Calculated properties

According to OFR2, Ba2Pt4GeSb3 (P-4m2) (+2.4% biaxial strain in the (110) plane, other dimensions held) (remark: doubtful) has an electronic density of states near the Fermi level (within about 0.2 eV) of 0.596 states/eV per atom.
At the r²SCAN level, ZnS (P3m1) shows a mean atomic volume of 19.5 Å3/atom. Experimentally, ZnS (P63mc) has a volume of 19.81 Å³/atom (diffraction).
According to GGA-PBEsol, TaVIr2 (I4mm) (remark: doubtful) has an energy per atom referenced to the P4/mmm-ordered phase with 0% unlike pairs of 10.33 meV atom⁻¹.
At the MACE-MPA-0 (machine-learned potential) level, GaBiS2 (R-3m) shows an elastic stiffness coefficient c44 of 30.23 GPa, a ν_H of 0.306, a longitudinal wave velocity of the polycrystalline aggregate of 3.464 km/s, an aggregate shear-wave velocity V_S of 1.830 km/s and a Θ_D (elastic) of 208.2 K.
According to HSE, chalcopyrite-type ZnGeP2 (+2% strain applied along the [110] axis) has a lattice parameter a of 5.526 Å, a c-axis lattice parameter of 10.64 Å, a mass density of 4.089 g/cm³, a mean NN distance of 2.343 Å, a minimum distance from Zn to its nearest neighbors of 2.382 Å and a maximum distance from Zn to its first-shell neighbors of 2.401 Å. As measured, unstrained ZnGeP2 (I-42d) has a = 5.466 Å. As measured, unstrained ZnGeP2 (chalcopyrite, I-42d) has a density of 4.17 g/cm³.
According to HSE, Li2BaSiSTeSe2 (Cm) has a lattice parameter a of 8.626 Å, a unit-cell parameter b of 9.672 Å, a c-axis lattice parameter of 6.429 Å, a mass density of 3.966 g/cm³, a mean NN distance of 2.430 Å and a lattice angle β of the conventional cell of 129.1 °.
At the GGA-PBEsol level, Mn3Cu (Pmmn) (remark: doubtful) shows an E_f of 0.14 eV/atom.
At the GGA-PBEsol level, ScCuSe2 (R-3m) shows a mean atomic volume of 24.3 Å3/atom.
At the GGA-PBEsol level, CrInTe4 (P2/m) shows an E_f of -0.13 eV/atom.
At the optPBE-vdW level, BaPdLiGa (R3m) shows a mean atomic volume of 25.1 Å3/atom.
At the GGA-PBEsol level, CsAgF4 (P4/mmm) shows an electronic density of states near the Fermi level (within about 0.2 eV) of 0.210 states/eV per atom.
At the r²SCAN level, NbGeO4 (Cmmm) (biaxial ε_∥ = -1%, (001) plane) shows a maximum distance from Nb to its first-shell neighbors of 2.053 Å and a strain along the (001) plane normal of 0.825 %.
According to r2SCAN+D3(BJ), Li4H16As3PC4O12 (P1) has a calculated band gap of 5.40 eV.
According to HSE, Sn3SeTe2 (C2/c) (biaxial ε_∥ = -1.6%, (001) plane) has a calculated band gap of 0.00 eV.
At the EAM (force field) level, Ni3Fe (P63/mmc) shows a mean atomic volume of 11.2 Å3/atom. Experiment gives Ni3Fe (Pm-3m) a volume of 11.14 Å³/atom (diffraction).
According to r²SCAN, YbHOSe (P21/m) has a Θ_D (elastic) of 284.1 K.
At the GGA-PBEsol level, Pb3SeO6 (R-3) shows an electron band mass of 0.49 m₀.
According to GGA-PBEsol, AgLi2IrH6 (P-3m1) (biaxial ε_∥ = -1%, (0001) plane) has a strain energy of 0.620 meV atom⁻¹ and a mean in-plane stress σ_∥ (positive = tensile) of -0.823 GPa.
At the r²SCAN level, Pt3Cu4 (R3m) (at a pressure of 6 GPa) shows an electronic density of states near the Fermi level (within about 0.2 eV) of 0.447 states/eV per atom.
At the CHGNet 0.3.0 (machine-learned potential) level, RuMo4Ni (P3m1) shows a mean atomic volume of 14.9 Å3/atom.
According to r²SCAN, CoRu6Cu5 (Immm) has an E_f of 0.38 eV/atom.
According to GGA-PBEsol, CuAu6Al (P4/mmm) has a calculated band gap of 0.00 eV.
At the HSE level, chalcopyrite AgAlS2 (at a pressure of 2 GPa) shows a lattice parameter a of 5.690 Å, a c-axis lattice parameter of 10.26 Å, a mass density of 3.980 g/cm³, a mean NN distance of 2.319 Å, a minimum distance from S to its nearest neighbors of 2.243 Å and a maximum distance from S to its first-shell neighbors of 2.546 Å. When AgAlS2 (chalcopyrite, I-42d) at ambient pressure is measured, a = 5.7, c = 10.26 Å (298 K) and the density is 3.94 g/cm³.
At the r2SCAN+D3(BJ) level, 1T-NbS2 (at a pressure of 0.5 GPa) shows a change in cell volume of -1.215 %.
At the HSE level, chalcopyrite-type CuPN2 (biaxial ε_∥ = +1.6%, (100) plane) shows a c-axis lattice parameter of 7.741 Å, a mass density of 5.228 g/cm³, a mean NN distance of 1.764 Å, a minimum distance from N to its nearest neighbors of 1.642 Å, a maximum distance from N to its first-shell neighbors of 1.647 Å and a strain along the (100) plane normal of -1.531 %. Measurements on unstrained CuPN2 (I-42d) find a = 4.503, c = 7.616 Å (powder X-ray diffraction).
According to r2SCAN+D3(BJ), ordered GaTe0.5Se0.5 (P63mc) ((0001) in-plane biaxial strain of +1.6%, no out-of-plane cell relaxation) has a lowest zone-center optical phonon frequency (negative if imaginary) of 15.93 1/cm.
At the RPA@r2SCAN level, AuNi8CuSn2 (P3m1) shows an E_f of -0.04 eV/atom.
At the MACE-MPA-0+D3(BJ) (machine-learned potential) level, Mg3Cd2ZnTe6 (P3m1) shows a lowest zone-center optical phonon frequency (negative if imaginary) of 18.07 1/cm.
According to PET-OMAD-S (machine-learned potential), kyanite (Al2SiO5) (-0.8% strain applied along the [100] axis) has a strain energy of 0.619 meV atom⁻¹ and a uniaxial stress (tension positive) of -2.684 GPa.
At the r²SCAN level, Co2NiCu4 (P1) (on the lattice of Co2PtCu4) shows an electronic density of states near the Fermi level (within about 0.2 eV) of 0.609 states/eV per atom, a spin polarization around the Fermi energy of -49.26 % and a highest spin moment of any atom of 1.967 μ_B.
At the PET-OMat-S (machine-learned potential) level, Ir3Zn4 (R-3m) shows an E_f of -0.05 eV/atom.
According to r²SCAN, CdGeO3 (Pnma) (on the lattice of CdSnO3) has a mean NN distance of 2.043 Å and a ⟨d⟩ from the Ge site to its 6 NNs of 2.035 Å.